DFT results

Q: What does DFT (PBE) give for Sr2ZnBi2 intermetallic [Ibam, No. 72] (+2.4% uniaxial strain along [001], other dimensions held)?
A: The theoretical band gap is 0.00 eV.

Task: estimate the SevenNet-l3i5 (machine-learned potential) result for gray antimony (Sb) (at 0.5 GPa).
Answer: lowest optical phonon frequency at Γ (imaginary shown as negative) 94.72 cm-1

Experimentally, unstrained Rh2Sn (Pnma) has a volume of 15.94 Å³/atom (diffraction).
Task: estimate the PET-OMat-S (machine-learned potential) result for Rh2Sn intermetallic [Pnma, No. 62] (+1% uniaxial strain along [010]).
Answer: atomic volume 16.2 A^3/atom

In experiments on InPO4 (Cmcm), the band gap is 3.8 eV.
Q: What does HSE06@PBE give for indium phosphate [I41/amd, No. 141]?
A: The theoretical band gap is 5.07 eV.

Task: estimate the DFT (PBEsol) result for Te2V2O9 [Fdd2] (+3% biaxial strain in the (001) plane).
Answer: longest center-to-vertex distance in the Te coordination polyhedron 1.946 Å and lattice strain perpendicular to the (001) planes -1.019 %

Q: What does PET-OMat-S (machine-learned potential) give for an atomically thin sheet of Sn2STe (+1% biaxial strain in its plane) (remark: without LO-TO splitting)?
A: The highest phonon wavenumber at q = 0 (without LO–TO splitting) is 267 cm-1.

Task: estimate the PET-OMAD-S (machine-learned potential) result for GeSb2Se4 [R3m, No. 160] (remark: doubtful: it includes the strain energy of another functional's geometry).
Answer: E_form -0.23 eV/atom

Task: estimate the DFT (PBEsol) result for CaH12O6Br2 [P321].
Answer: low-frequency dielectric constant 7.8

Task: estimate the DFT (PBE) result for Mg2LaTe3F [P-6m2, No. 187].
Answer: atomic volume 26.4 A^3/atom

Q: What does DFT (PBE) give for InGaAlP3 [P3m1] (-1.5% uniaxial strain along [1-100])?
A: The average Poisson strain is 0.373 %.

Q: What does DFT (PBE) give for TiTaRu2 [P4/mmm]?
A: The lowest optical phonon frequency at Γ (imaginary shown as negative) is 118.9 cm-1.

Task: estimate the r²SCAN+D3(BJ) result for B2NP [Amm2, No. 38] (at 3 GPa).
Answer: cell length a 6.558 Å, unit-cell parameter b 2.818 Å, lattice parameter c 15.00 Å, D_calc 2.393 g/cc, nearest-neighbor distance averaged over all atoms 1.572 Å and shortest N nearest-neighbour distance 1.408 Å